First-principles data

HfSi2N4 [Pm, no. 6] / GFN1-xTB (tight binding) / cell volume per atom: 12.6 Å³/atom
RhCo [R-3m, no. 166], +1.2% biaxial strain parallel to (11-20) / PW91 / net spin moment: 1.12 μB per atom
trigonal Te / DFT-PBE (remark: doubtful) / unit-cell edge length a: 4.473 Å / mean distance to the closest neighbouring atom: 2.915 Å [experimental value: a = 4.457, c = 5.929 Å (trigonal, 300 K)]
HfZrO4 [P21/m, no. 11], under uniaxial strain of +1% in the [100] direction, other dimensions fixed / DFT-PBEsol / theoretical smallest direct gap: 4.328 eV
PbSiCSn [P3m1], at 4 GPa / rev-vdW-DF2 / volumetric change: -4.972 %
PtPdNi2 [R3m] / EAM (force field) (remark: without LO-TO splitting) / highest phonon wavenumber at q = 0 (without LO–TO splitting): 278 1/cm
cubic BaTiO3 [Pm-3m, no. 221], [111] axis strained uniaxially by -3.6% / revPBE / cell volume per atom: 13.0 Å³/atom [experimental value: unstrained BaTiO3 (Pm-3m): volume 13.14 Å³/atom (298 K, diffraction)]
B2 WMo [Pm-3m] / DFT (r2SCAN) (remark: doubtful) / avg. Fermi velocity vF: 5.879 10⁵ m/s
WTaTe4 [P-6m2, no. 187], -1.5% biaxial strain parallel to (0001) / rev-vdW-DF2 / unit-cell edge length a: 3.551 Å / length of lattice vector c: 14.08 Å / volumetric mass density: 9.456 g/cc / mean distance to the closest neighbouring atom: 2.761 Å / min. W–1NN distance: 2.740 Å / maximum distance from W to its first-shell neighbors: 2.740 Å
cubic SrHfO3 [Pm-3m] / PET-OMAD-S (machine-learned potential) / isotropic aggregate VP: 6.295 km s⁻¹ / transverse sound velocity vt of the polycrystalline aggregate: 3.616 km s⁻¹ / elastic Debye temperature θD: 499.1 K [experimental value: SrHfO3 (orthorhombic perovskite, Pnma): longitudinal speed of sound 6118 m/s, or 6.118 km/s (ceramic, 298 K, 91% dense, ultrasonic pulse-echo), transverse speed of sound 3531 m/s (ceramic, 298 K, 91% dense, ultrasonic pulse-echo), Debye temperature 490 K (ceramic, from elastic constants, 91% dense, ultrasonic pulse-echo)]
Cd2SSe [P3m1, no. 156], -2.4% biaxial strain parallel to (0001) / DFT-PBE (remark: without LO-TO splitting) / highest phonon wavenumber at q = 0 (without LO–TO splitting): 256 1/cm
HgZnSSe [P3m1, no. 156], (0001) biaxial strain, ε∥ = +1.6%, ε⊥ = 0 / Stillinger-Weber (force field) / energy relative to the unstrained structure: 6.016 meV atom⁻¹ / mean in-plane normal stress in the tension-positive convention: 2.473 GPa
In2AlSb3 [I-4m2, no. 119], (001) biaxial strain, ε∥ = +1%, ε⊥ = 0 / DFT (r2SCAN) (remark: without LO-TO splitting) / highest phonon wavenumber at q = 0 (without LO–TO splitting): 302 1/cm
RuNiSi2 [P4/mmm, no. 123], P = 3 GPa / DFT (r2SCAN) / lowest optical phonon frequency at Γ (imaginary shown as negative): 129.0 1/cm
Mg2HgZnS4 [P4mm, no. 99] / PET-OMAD-S (machine-learned potential) (remark: doubtful: it relaxed to a cell whose proportions differ from the given one's by over 8%) / cell volume per atom: 18.5 Å³/atom
Zr3Mo2AlN6 [P3m1, no. 156], [0001] axis strained uniaxially by -3% / PET-OMAD-S (machine-learned potential) / cell volume per atom: 10.6 Å³/atom
Pd2SeTe [P-6m2, no. 187], +1% biaxial strain parallel to (11-20) / DFT-PBE / density of states N(E) averaged over approximately EF ± 0.2 eV: 0.545 states/eV per atom / energy relative to the unstrained structure: 0.850 meV atom⁻¹ / mean in-plane normal stress in the tension-positive convention: 0.708 GPa
Zr2Se3S, ultrathin sheet / PW91 / theoretical smallest direct gap: 0.537 eV
L21 Ni2MnIn, -2.4% biaxial strain parallel to (001) / DFT-PBEsol / density of states N(E) averaged over approximately EF ± 0.2 eV: 0.719 states/eV per atom / avg. Fermi velocity vF: 4.267 10⁵ m/s / spin polarization near the Fermi level: -36.59 % / highest spin moment of any atom: 3.527 Bohr magnetons [experimental value: unstrained Ni2MnIn (Fm-3m): ordered moment 3.7 μB (for Mn, 15 K, XMCD)]
K3FeF6 [Fm-3m, no. 225] / mBJ / highest spin moment of any atom: 4.280 Bohr magnetons
GaVO2Se2 [P-6m2, no. 187] / PBE+D3(BJ) / cell volume per atom: 15.0 Å³/atom
Mg5Co9Sb7 [P-6, no. 174] / DFT-PBE / density of states N(E) averaged over approximately EF ± 0.4 eV: 0.832 states/eV per atom
AgP2VSe6 [C2] / PBE+D3(BJ) / heat of formation: -0.23 eV/atom
AgInFe2Te4 [I-42m, no. 121], -0.75% biaxial strain parallel to (001) / DFT-PBEsol (remark: doubtful: the cell may not be fully relaxed) / mean distance to the closest neighbouring atom: 2.595 Å / min. Fe–1NN distance: 2.533 Å / maximum distance from Fe to its first-shell neighbors: 2.537 Å
GaAl2N3 [Cmc21, no. 36], applied [010]–[100] shear of +4.5% / DFT-PBEsol / harmonic mean of the directional hole effective masses: 0.744 m₀ / energy relative to the unstrained structure: 7.982 meV atom⁻¹ / shearing stress: 5.261 GPa
Pd3Ag3Sn2 [Pmm2] / MACE-MPA-0 (machine-learned potential) / shear modulus (VRH average): 21.14 GPa / VRH Young's modulus: 58.98 GPa / Voigt-Reuss-Hill Poisson ratio ν_VRH: 0.395 / isotropic aggregate VP: 3.447 km s⁻¹ / transverse sound velocity vt of the polycrystalline aggregate: 1.435 km s⁻¹ / elastic Debye temperature θD: 185.1 K
cubic perovskite CsSnCl3 / DFT (r2SCAN) / cell volume per atom: 34.7 Å³/atom [experimental value: volume 33.35 Å³/atom (diffraction)]
cubic Laves phase LaNi2, +1.5% biaxial strain parallel to (111) / DFT-PBE / unit-cell edge length a: 7.413 Å / volumetric mass density: 8.363 g/cc / mean distance to the closest neighbouring atom: 2.735 Å / min. La–1NN distance: 3.015 Å / maximum distance from La to its first-shell neighbors: 3.217 Å / strain along the (111) plane normal: -1.511 % [experimental value: unstrained LaNi2 (Fd-3m): a = 7.312 Å (diffraction)]
BaPtSb [P-6m2, no. 187] / TPSS / heat of formation: -0.92 eV/atom
HfZrTi2Si4 [Pm, no. 6], (001) biaxial strain, ε∥ = +3.6%, ε⊥ = 0 / DFT-PBEsol / density of states N(E) averaged over approximately EF ± 0.2 eV: 0.308 states/eV per atom / energy relative to the unstrained structure: 43.10 meV atom⁻¹ / mean in-plane normal stress in the tension-positive convention: 11.30 GPa
BaSrHf2O6 [Fm-3m, no. 225] / DFT-PBE / cell volume per atom: 14.5 Å³/atom
Cd4S2SeTe [Pm, no. 6], P = 0.5 GPa / Stillinger-Weber (force field) / cell volume per atom: 27.4 Å³/atom